DFT results

Within r2SCAN+rVV10, CsPdCl3 (space group Ibam) is found to have a formation energy of -1.39 eV atom⁻¹.

Within r²SCAN, Pt2ThLu (space group Pnma) is found to have a formation energy of -1.37 eV atom⁻¹.

Bi2MnBa2 (space group Ibam) was studied in HSE06, where its calculated energy band gap equals 1.03 eV.

Within HSEsol, CdZnSiTe4 (space group I-4) is found to have a calculated minimum direct energy gap of 2.45 eV and a D_calc of 5.39 g cm⁻³.

MnNaO3 (space group P1) was studied in r2SCAN+rVV10, where its formation energy equals -1.74 eV atom⁻¹.

Within r2SCAN+rVV10, RuLi2 (space group Ibam) is found to have a D_calc of 3.48 g cm⁻³, an atomisation energy per atom of 3.03 eV atom⁻¹ and a total DOS at the Fermi energy of 0.603 per eV per atom.

Within r²SCAN, Ca2AsI (space group R-3m) is found to have an electronic dielectric permittivity ε_el (r2SCAN meta-GGA) of 5.66.

arsenopyrite-type FeAsTe was studied in r2SCAN+rVV10, where its magnetic moment per atom equals 0.00 μ_B/atom.

When SnK4Sb2F14 (P-1) is measured, the volume is 16.50 Å³/atom (298 K, diffraction). Within r²SCAN, SnK4Sb2F14 (space group P-1) is found to have a V/N of 16.2 Å^3/atom.

Co3Ni2Zn (space group C2/m) was studied in r2SCAN+rVV10, where its formation energy equals 0.01 eV atom⁻¹.

Within GGA-PBE, AlRbPCl7 (space group R3) is found to have a formation energy of -1.36 eV atom⁻¹.

ThOsAl2P (space group I4mm) was studied in r²SCAN, where its rigidity modulus equals 59 GPa and its modulus of elasticity in tension equals 150 GPa.

Within GGA-PBE, YIrPtSi2 (space group P4/nmm) is found to have a magnetic moment per atom of 0.00 μ_B/atom.

Tl2LiNaTe4 (space group I-42m) was studied in HSEsol, where its calculated minimum direct energy gap equals 0.82 eV and its D_calc equals 6.33 g cm⁻³.

Ir4YLaP4 (space group P4mm) was studied in r²SCAN, where its B_0 equals 193 GPa.

Within r²SCAN, NiPd2H (space group P-3m1) is found to have a D_calc of 10.32 g cm⁻³, an energy relative to competing phases of 90 meV atom⁻¹, an atomisation energy per atom of 3.77 eV atom⁻¹ and a total DOS at the Fermi energy of 0.58 per eV per atom.